First-principles data

Crystal & Space group & System & Method & Remark & Result & experiment \\
\hline
bcc K (1 1 1) surface & - & 12.2 Å thick film & PBE & - & mean nearest-neighbour distance 4.461 Å; slab thickness between the outermost nuclei 10.41 Å; shortest interatomic distance 4.442 Å & - \\
HfTiZr2O8 & Fmm2 & P substituting for O (4-fold site), 1 in 16 & r²SCAN & - & a-axis length 7.236 Å; lattice parameter b 7.480 Å; lattice parameter c 10.86 Å; average distance from the dopant site to its nearest neighbor 2.374 Å; per-atom volume change ΔV/V0 9.099 % & - \\
monoclinic HfSn₂SSe₅ & No. 8 & - & SevenNet-l3i5+D3(BJ) (machine-learned potential) & - & lowest zone-centre optic mode frequency (negative when imaginary) 39.66 1/cm & - \\
trigonal NiAl₂ (112̄0) surface & No. 164 & 11.1 Å thick film & LDA & - & work function 4.31 eV & - \\
rhombohedral GaAlP₂ & No. 160 & - & PBE & - & a-axis length 3.894 Å; lattice parameter c 19.07 Å; density 3.157 g/cm³; mean nearest-neighbour distance 2.382 Å; shortest interatomic distance 2.381 Å & - \\
CdSb4 & P21/c & (001) surface, 13.6 Å film & PET-OMat-S (machine-learned potential) & - & E_surf 0.32 J m-2 & - \\
monoclinic SiSe₂ & No. 15 & - & r²SCAN+D3(BJ) & - & atomic volume 28.0 Å^3/atom & SiSe2 (Ibam): volume = 28.25 Å³/atom (diffraction) \\
trigonal MgZn₃S₂Te₂ (112̄0) surface & No. 156 & 6.3 Å thick film & PET-OMAD-S+D3(BJ) (machine-learned potential) & - & E_surf 0.61 J m-2 & - \\
ZrTiNbN3 & I4mm & V substituting for Ti, 1 in 5 & PBEsol & - & N(E) within ~0.4 eV of EF 0.417 states/eV per atom & - \\
CdNi3O4 & Pm-3m & neutral Ni-on-Cd antisite, 32-atom cell & PBEsol & - & N(E) within ~0.4 eV of EF 0.615 states/eV per atom; spin polarization P close to the Fermi level -47.10 %; cell spin magnetic moment 21.36 μB; largest single-site spin moment (m_max) 1.475 μB & - \\
Li2TaNbO6 & R3 & Mo substituting for Ta, 1 in 4 & PBEsol & doubtful & largest single-site spin moment (m_max) 0.615 μB & - \\
orthorhombic InBAlAs₃ & No. 44 & - & PBEsol & - & atomic volume 21.1 Å^3/atom & - \\